Benchmark for Rb2CrCl5·H2O (Pnma)

Volume: calculated: r²SCAN+U 22.45 Å³/atom | experiment: 21.66 Å³/atom (168 K, diffraction); 21.94 Å³/atom (295 K, diffraction)